Simulation summary

PET-OMat-S+D3(BJ) (machine-learned potential) gives CdGa2SiAs4 (space group I-42m) a VRH shear modulus G of 33.71 GPa, a polycrystalline Young's modulus (Hill) of 86.21 GPa, a stiffness matrix element C11 of 97.42 GPa, a stiffness matrix element C12 of 50.03 GPa, a stiffness matrix element C13 of 50.10 GPa and a stiffness matrix element C33 of 89.61 GPa.
HSE06+D3(BJ) gives ScPS4 (space group P-1, #2) a computed band-gap energy of 2.8 eV.
SevenNet-l3i5 (machine-learned potential) gives BaFe2Ga5 (space group Immm, #71) (remark: doubtful: it relaxed to a cell whose proportions differ from the given one's by over 8%) a softest optical mode frequency at q = 0 (negative if unstable) of -55.23 cm^-1.
PBEsol+D3(BJ)-ATM gives CO2 (space group P42/mnm, #136) (at 1 GPa) (remark: without LO-TO splitting) a top zone-centre optical mode of 2343 cm^-1. Measurements on CO2 (alpha-CO2 (cubic), Pa-3) find a highest zone-centre phonon of 2344 cm⁻¹ (film, 65 K, infrared transmission spectroscopy).